First-principles data

GGA-PBE predicts that alpha-quartz O₂Si has a volume of 13 Å³ per atom. When it is measured, the volume is 12.55 Å³/atom (diffraction).
GGA-PBEsol predicts that the GeTe₄Zr(110) surface (space group Cmc2₁, no. 36) (3.8 Å thick layer) has a surface energy of 0.5 J/m².
SevenNet-l3i5 (machine-learned potential) predicts that Li₂NaO₆Rh₃ (space group C2/m, no. 12) has a bulk modulus of 131 GPa.
GGA-PBEsol gives the (110) surface of NiAgCu2 (space group P4mm) (3.8 Å film) a calculated band gap of 0.0 eV.
DFT-LDA gives a two-dimensional crystal of ordered Hf₀.₅Zr₀.₅Se₂ (space group C2/m, no. 12) (2-layer-thick film) an electron affinity of 5.4 eV.
PET-OMAD-S+D3(BJ) (machine-learned potential) predicts that CdHgS₃Zn (space group Imm2, no. 44) (remark: without LO-TO splitting) has a highest zone-center phonon frequency of 308 cm⁻¹.
RPBE predicts that As incorporated on the Si sublattice (As_Si) (site 2 of 5) in Ge₇Si₅ (space group P3m1, no. 156) (substituted fraction x = 1/15) (remark: doubtful) has a net spin moment of the cell of 0.308 μB and a largest spin moment on one atom of 0.022 μB.
SevenNet-0+D3(BJ) (machine-learned potential) predicts that As₃GaIn₂ (space group Cc, no. 9) has a formation energy of -0.2 eV per atom.
CHGNet 0.3.0 (machine-learned potential) predicts that NbO₁₀Ta₂V (space group Pm, no. 6) has a highest zone-centre vibration of the computed cell of 859.6 cm⁻¹ and an energy of mixing from TaVO5 and TaNbO5 in the Pmn21 structure of -3.053 meV/atom.
HSE predicts that Bi substituting for As in Al2PAs (space group R3m) (1 in 13) has a calculated widest gap near the Fermi level of 1.867 eV and a calculated gap between filled and empty levels of 1.867 eV.
PBE+D3(BJ) gives a sheet of WMo2S3Se3 (space group Cm) (2 layers) (remark: doubtful) an ionization potential of 4.9 eV.
GGA-PBEsol gives B₂CoFe (space group Pmc2₁, no. 26) a net magnetic moment of 0.3 μB per atom.
PET-OMAD-S (machine-learned potential) predicts that the (10-10) surface of TiN (space group P63/mmc) (5.0 Å film) has a surface energy of 2.3 J/m².
RPBE predicts that the AlPt₃(111) surface (space group Pm3̄m, no. 221) (4.5 Å thick layer) has a density of states within about 0.2 eV of the Fermi level of 0.938 states/eV per atom.
MACE-MPA-0 (machine-learned potential) predicts that Sb incorporated on the Ge sublattice (Sb_Ge) (site 2 of 4) in GeN₄Si₂ (space group P1, no. 1) (substituted fraction x = 1/4) has a substitution energy of 2.8 eV.
DFT-LDA predicts that the AsGaInSb(100) surface (space group Pmm2, no. 25) (19.7 Å thick layer) has an electron affinity of 4.7 eV.
MS2 predicts that the B3 MgO(110) surface (21.2 Å thick layer) has an electron affinity of 2.4 eV. Measurements on MgO (Fm-3m) find an electron affinity of 1 eV.
GGA-PBEsol gives Ge₅Sn (space group P3m1, no. 156) a density of states within about 0.4 eV of the Fermi level of 0.092 states/eV per atom.
HSE03 gives a slab cut parallel to the (0001) plane of O₃Sc₂ (approximately 7 Å thick, with Se on the outermost O sites) (remark: doubtful: this k-mesh is coarse for a metal) a work function of 4.8 eV.
GGA-PBEsol predicts that ordered Sn₀.₂₅Si₀.₇₅ (space group Cm, no. 8) has a volume of 23 Å³ per atom.
GGA-PBE gives HfZr2TiSi8 (space group Cm) a density of states within about 0.4 eV of the Fermi level of 0.268 states/eV per atom.
GGA-PBE predicts that the Ni₃Te₂(010) surface (space group P2₁/m, no. 11) (7.5 Å thick layer) has a density of states within about 0.2 eV of the Fermi level of 1.029 states/eV per atom.
GGA-PBE gives the alpha-Ge(111) surface (H-terminated 16.4 Å slab) an ionization potential of 4.2 eV.
GGA-PBE predicts that Si incorporated on the Ga sublattice (Si_Ga) in ordered Ga₀.₅In₀.₅Sb (space group P3m1, no. 156) (dopant: Si, 25%) has a density of states within about 0.4 eV of the Fermi level of 0.191 states/eV per atom.